- K4ZnP2 (R-3m): r2SCAN meta-GGA calculated smallest valence-to-conduction band gap at the same k-point 1.473 eV
- tetragonal germanium disulfide (I-42d, no. 122): DFT (PBEsol) mean atomic volume 23.4 Å^3/atom; vs experiment: volume = 22.88 Å³/atom (diffraction)
- WMoSSe3 (P3m1), +4.5% shear strain between [1-100] and [11-20]: r2SCAN+rVV10 (remark: doubtful) CBM effective mass 0.57 mₑ
- MoN (P63/mmc): DFT (PBE) density of electronic states g(E) within roughly 0.2 eV on either side of the Fermi level 0.383 states/eV per atom
- YZn3C2 (P6/mmm, no. 191): PET-OMat-S (machine-learned potential) K0 120 GPa
- Be4TiV (F-43m, no. 216), +0.8% biaxial strain in the (110) plane: DFT (PBEsol) magnetization M 0.38 Bohr magnetons per atom
- MgScPtSi (P63mc), -3% uniaxial strain along [1-100]: PET-MAD-S 1.6 (machine-learned potential) strain energy per atom 7.963 meV/atom, uniaxial stress (+ tensile, − compressive) -4.958 GPa
- WMo2S6, sheet, +2.4% biaxial strain in its plane: HSE06 hybrid DFT calculated smallest valence-to-conduction band gap at the same k-point 1.567 eV
- Cd7S3Se2Te2 (Imm2), +1% biaxial strain in the (010) plane: PBE+D3(BJ) hole conductivity effective mass (directional harmonic mean) 0.405 mₑ
- TaMo (Cmmm, no. 65): PET-MAD-S 1.6 (machine-learned potential) wavenumber of the lowest-lying optical phonon at the Brillouin zone centre (negative if imaginary) 142.8 1/cm
- BaFBr (P4/nmm, no. 129), on the lattice of BaFCl: DFT (PBEsol) static dielectric constant 7.7
- ordered Mg0.75Cd0.125Zn0.125Se (Cmmm, no. 65): DFT-LDA wavenumber of the lowest-lying optical phonon at the Brillouin zone centre (negative if imaginary) -35.98 1/cm